Calculations on petedunnite (CaZnSi2O6) [C2/c] with r²SCAN yield a bulk modulus B_0 of 118 GPa. In experiments on it, the bulk modulus is 109.6 GPa (single crystal, high-pressure single-crystal X-ray diffraction). With r²SCAN+D4, we obtain for a (113) slab of BiLaSe3 [P21/m, monoclinic] a work function of 3.87 eV. Calculations on a (010) slab of long-period superstructure epsilon-SnCu3 with r²SCAN yield a surface energy per unit area of 0.90 J/m^2. Calculations on a (112) slab of PtNiTa [I4mm, tetragonal] (NSP calculation) with r²SCAN yield a surface energy per unit area of 2.44 J/m^2. With r²SCAN, we obtain for Y2ZrN3 [I4/mmm] a calculated E_gap of 0.00 eV. With r²SCAN+rVV10, we obtain for Ra4Pt2Se [R-3m] a V/N of 41.3 Å^3/atom. With r²SCAN+U, we obtain for Mo5MgY18O36 [P3, trigonal] a formation energy of -3.50 eV/atom. Calculations on Hf11NiO24 [P-1, triclinic] with r²SCAN yield a V/N of 11.4 Å^3/atom. With r²SCAN, we obtain for Ru4CuPb3O14 [R-3m, rhombohedral] (remark: the magnetic order is undecided) a largest atomic magnetic moment of 1.02 μ_B, a μ_0M of 0.13 T and an absolute spin polarisation at the Fermi level of 1 %. With r²SCAN, we obtain for NaLi5Ni6Sn6 [P21/m] a modulus of rigidity of 29 GPa and a Young's modulus of elasticity of 77 GPa. Calculations on MoSr2O5 [P1, triclinic] with HSE yield a high-frequency dielectric constant ε_∞ of 3.19, a min. optical phonon freq. (Γ point) of 54 cm^-1 and a highest Γ-point phonon frequency including LO–TO splitting of 925 cm^-1. With QSGW with the vertex, we obtain for PtSr4O6 [R-3c, rhombohedral] a vertex-corrected QSGW band gap of 5.12 eV and a smallest direct gap in vertex-corrected quasiparticle self-consistent GW of 5.12 eV. With DD-r²SCANH with spin-orbit coupling, we obtain for GaYCaGeO6 [Pc, monoclinic] a difference between the lowest direct and fundamental band gaps (E_dir − E_g) in DD-r2SCANH of 0.13 eV. Calculations on the (100) surface of CuNi2O4 [Fd-3m] with RPBE yield a Cl adsorption energy (RPBE) of -0.19 eV. Calculations on Gd2Si2O7 (gadolinium pyrosilicate) [P21/c, monoclinic] with r²SCAN (remark: the magnetic order is undecided) yield a largest atomic magnetic moment of 6.88 μ_B, a μ_0M of 0.00 T and an energy of the lowest non-ferromagnetic order relative to the ferromagnetic state of -1 meV per magnetic atom. Calculations on a (10-10) slab of Rh2Ni2As5 [P-6m2, hexagonal] (NSP calculation) with r²SCAN yield a surface energy per unit area of 0.89 J/m^2.